Calculated properties

Formula & Symmetry & Case & experimental value & Theory & Remark & Result \\
\hline
tetragonal YSc2InN & P4/mmm & biaxially strained by -1.5% in the (100) plane & - & r2SCAN & - & volume per atom 18.9 Å³ per atom \\
rhombohedral NiCo3Ge3Si & R3 & biaxially strained by -2.4% in the (10-10) plane & - & PET-MAD-S 1.6 (machine-learned potential) & - & volume per atom 11.4 Å³ per atom \\
monoclinic Sr2AuSbO6 & C2/m & with the lattice vectors of Sr2AuBiO6 & - & MACE-MPA-0 (machine-learned potential) & - & Voigt–Reuss–Hill shear modulus 30.08 GPa; polycrystalline Young's modulus (Hill) 79.20 GPa; Voigt-Reuss-Hill Poisson ratio ν_VRH 0.317; longitudinal wave velocity of the polycrystalline aggregate 4.246 km s⁻¹; polycrystalline transverse sound velocity 2.200 km s⁻¹; θD^el 292.4 K \\
tetragonal Sc2Ag & I4/mmm & with the lattice vectors of Ti2Ag & - & r²SCAN+rVV10 & - & DOS within ~0.2 eV of EF 1.579 states/eV per atom; Fermi velocity averaged over the Fermi surface 2.634 10⁵ m/s \\
monoclinic ZrS3 & P21/m & -0.75% axial strain in the [001] direction & unstrained ZrS3 (ZrSe3 type, P21/m): smallest direct gap = 2.57 eV (single crystal, E perpendicular to b, optical absorption) & GFN1-xTB (tight binding) & doubtful: it relaxed to a cell whose proportions differ from the given one's by over 8% & calculated direct gap Eg,dir 1.172 eV \\
orthorhombic Al4ZrNbO10 & Amm2 & - & - & SevenNet-l3i5 (machine-learned potential) & without LO-TO splitting & highest phonon wavenumber at q = 0 (without LO–TO splitting) 815 1/cm \\
hexagonal CsBrF2 & P63/mmc & with the lattice vectors of CsIF2 & - & PET-MAD-S 1.6 (machine-learned potential) & - & stiffness matrix element C44 0.49 GPa; Voigt-Reuss-Hill Poisson ratio ν_VRH 0.415; longitudinal wave velocity of the polycrystalline aggregate 2.144 km s⁻¹; polycrystalline transverse sound velocity 0.817 km s⁻¹; θD^el 85.88 K \\
Pb3Nb2O8 & R-3m & - & - & SevenNet-0 (machine-learned potential) & - & volume per atom 16.9 Å³ per atom \\
rhombohedral Ti3Te4 & R-3m & with the lattice vectors of Sn3Te4 & - & PBEsol+DMFT & - & calculated band gap 0.00 eV \\
Ta4V6SnSi & P-3m1 & - & - & r2SCAN & - & formation enthalpy -0.22 eV/atom \\
rhombohedral TaV2C2 & R-3m & +1.6% (11-20) biaxial strain, out-of-plane dimension fixed & - & r2SCAN & - & average nearest-neighbor distance 2.075 Å; minimum first-shell coordination distance d_min of V 2.036 Å; distance from V to its farthest first-shell neighbor 2.052 Å \\
orthorhombic C3H3BrO2 & Cmc21 & at 1 gigapascals & C3H3BrO2 (Cmc21) at ambient pressure: volume = 12.01 Å³/atom (100 K, diffraction) & HSE06+D3 & - & volume per atom 11.4 Å³ per atom \\
tetragonal FeCo5Ge2 & I4/mmm & - & - & PBEsol & - & theoretical density 9.214 g/cc; average nearest-neighbor distance 2.430 Å; a 4.019 Å; cell length c 11.06 Å; average of the 8 shortest interatomic distances from the Ge site 2.429 Å \\
Ba3Ga3Si2SbO14 & P321 & - & - & evGW@r²SCAN & - & calculated band gap 6.75 eV \\
Ag4TeF2 & I4/mmm & - & - & LDA & - & formation enthalpy -0.29 eV/atom \\
trigonal TiMo2S2Se4 & P3m1 & -2% axial strain in the [1-100] direction & - & r²SCAN+D3(BJ) & - & a 3.267 Å; cell length c 19.49 Å; theoretical density 5.642 g/cc; average nearest-neighbor distance 2.479 Å; minimum first-shell coordination distance d_min of S 2.413 Å; distance from S to its farthest first-shell neighbor 2.428 Å \\
LaSeF & P63/mmc & -1% biaxial strain in the (0001) plane & unstrained LaSeF (P63/mmc): band gap = 2.81 eV (powder, diffuse reflectance) & LDA & - & calculated direct gap Eg,dir 1.523 eV \\
triclinic C12H10Cl2HgN2O4 & P-1 & biaxially strained by -3% in the (001) plane & - & rVV10 & - & CBM effective mass 4.04 m_e \\
CoNi5S8 & F-43m & +2.4% uniaxial strain along [110] & - & r2SCAN & - & volume per atom 14.7 Å³ per atom \\
orthorhombic Y2AlSi & Amm2 & - & - & MS1 & - & formation enthalpy -0.70 eV/atom \\
tetragonal VPt3Zn2 & P4/mmm & - & - & SevenNet-l3i5 (machine-learned potential) & - & volume per atom 14.6 Å³ per atom \\
orthorhombic InAl2B2BiSb4 & Imm2 & - & - & LAK & - & DOS within ~0.2 eV of EF 0.054 states/eV per atom \\
La3LuCo4Sn2 & Amm2 & at 4.5 GPa & - & PBEsol & - & volume per atom 19.2 Å³ per atom \\
tetragonal Mo4IrRhNi2 & P4/mmm & - & - & HSE06 & without LO-TO splitting & highest phonon wavenumber at q = 0 (without LO–TO splitting) 247 1/cm \\